First-principles data

## rhombohedral In5N2PAs2 (R3m, #160), +1.6% isotropic strain within the (0001) plane
HSE06 results
computed band gap Eg: 0.00 eV

## α-cristobalite SiO2 (P41212)
PBEsol results
computed direct gap Eg,dir: 5.552 eV
experiment: SiO2 (P42/mnm): optical gap = 8.75 eV (single crystal, 290 K, optical absorption threshold)

## tetragonal CdCaO2 (P4/mmm, #123)
AFQMC results
energy of cohesion: 4.373 eV/atom

## cubic ZnCuAuTa (F-43m, #216)
HSEsol results
N(E) within ~0.2 eV of EF: 0.364 states/eV per atom
average Fermi velocity: 5.670 10⁵ m/s